ε-InSe (space group P-6m2, No. 187) by Boltzmann equation in r2SCAN+rVV10 => ratio of coherence conductivity κc to total lattice thermal conductivity κL at 300 K (BTE with the r2SCAN functional) 1.00 %, ratio of κL in the most conductive direction to that in the least conductive at 300 K (Boltzmann transport, r²SCAN) 7.82, smallest eigenvalue of the κL tensor at 300 K (r2SCAN-BTE) 1.47 W/mK, r2SCAN Boltzmann-equation mean phonon linewidth relative to frequency at 300 K 0.90 %, isotropic average of the lattice thermal conductivity tensor at 300 K (Boltzmann transport, r2SCAN meta-GGA) 8.14 W/mK [measured: InSe (R3m): thermal conductivity 8.5 W/(m K) (in the basal plane, 295 K, beam-offset time-domain thermoreflectance)]
Cu3Te2S (space group Cmcm, No. 63) by Boltzmann equation in r2SCAN => ratio of coherence conductivity κc to total lattice thermal conductivity κL at 300 K (BTE with the r2SCAN functional) 4.42 %, r2SCAN Boltzmann-equation mean phonon linewidth relative to frequency at 300 K 4.38 %
Ga2Te3 (space group Cc) by Boltzmann equation in r2SCAN => ratio of coherence conductivity κc to total lattice thermal conductivity κL at 300 K (BTE with the r2SCAN functional) 1.80 %, ratio of κL in the most conductive direction to that in the least conductive at 300 K (Boltzmann transport, r²SCAN) 1.42, smallest eigenvalue of the κL tensor at 300 K (r2SCAN-BTE) 2.68 W/mK, r2SCAN Boltzmann-equation mean phonon linewidth relative to frequency at 300 K 1.10 %, isotropic average of the lattice thermal conductivity tensor at 300 K (Boltzmann transport, r2SCAN meta-GGA) 3.26 W/mK, r2SCAN orientationally averaged lattice thermal conductivity κ_lat for 20 nm grains at 300 K 1.01 W/mK [measured: Ga2Te3 (F-43m): thermal conductivity 0.5 W/(m K) (lowest value, nearly temperature independent)]
ordered CdGeAs0.5P1.5 (space group C2, No. 5) by Boltzmann equation in r2SCAN => ratio of coherence conductivity κc to total lattice thermal conductivity κL at 300 K (BTE with the r2SCAN functional) 0.51 %, ratio of κL in the most conductive direction to that in the least conductive at 300 K (Boltzmann transport, r²SCAN) 1.14, smallest eigenvalue of the κL tensor at 300 K (r2SCAN-BTE) 9.90 W/mK, r2SCAN Boltzmann-equation mean phonon linewidth relative to frequency at 300 K 0.84 %, avg. lattice thermal conductivity (LTC) at 300 K with the r2SCAN meta-GGA 10.5 W/mK
MnTa2O6 (space group P42/mnm) by Boltzmann equation in r2SCAN => ratio of coherence conductivity κc to total lattice thermal conductivity κL at 300 K (BTE with the r2SCAN functional) 9.00 %, r2SCAN Boltzmann-equation mean phonon linewidth relative to frequency at 300 K 3.10 %
MgHg2Se3 (space group Imm2, No. 44) by Boltzmann equation in r2SCAN => ratio of coherence conductivity κc to total lattice thermal conductivity κL at 300 K (BTE with the r2SCAN functional) 14.62 %, ratio of κL in the most conductive direction to that in the least conductive at 300 K (Boltzmann transport, r²SCAN) 2.09, smallest eigenvalue of the κL tensor at 300 K (r2SCAN-BTE) 0.47 W/mK, r2SCAN Boltzmann-equation mean phonon linewidth relative to frequency at 300 K 7.72 %, isotropic average of the lattice thermal conductivity tensor at 300 K (Boltzmann transport, r2SCAN meta-GGA) 0.71 W/mK, r2SCAN orientationally averaged lattice thermal conductivity κ_lat for 20 nm grains at 300 K 0.414 W/mK
BiRhTe (space group P213) by Boltzmann equation in r2SCAN+rVV10 => ratio of coherence conductivity κc to total lattice thermal conductivity κL at 300 K (BTE with the r2SCAN functional) 0.66 %, ratio of κL in the most conductive direction to that in the least conductive at 300 K (Boltzmann transport, r²SCAN) 1.00, smallest eigenvalue of the κL tensor at 300 K (r2SCAN-BTE) 10.92 W/mK, r2SCAN Boltzmann-equation mean phonon linewidth relative to frequency at 300 K 0.35 %, isotropic average of the lattice thermal conductivity tensor at 300 K (Boltzmann transport, r2SCAN meta-GGA) 10.92 W/mK
AgCd2AlTe4 (space group I-42m, No. 121) by Boltzmann equation in r2SCAN+rVV10 => ratio of coherence conductivity κc to total lattice thermal conductivity κL at 300 K (BTE with the r2SCAN functional) 3.98 %, ratio of κL in the most conductive direction to that in the least conductive at 300 K (Boltzmann transport, r²SCAN) 1.01, smallest eigenvalue of the κL tensor at 300 K (r2SCAN-BTE) 2.14 W/mK, r2SCAN Boltzmann-equation mean phonon linewidth relative to frequency at 300 K 2.72 %, isotropic average of the lattice thermal conductivity tensor at 300 K (Boltzmann transport, r2SCAN meta-GGA) 2.14 W/mK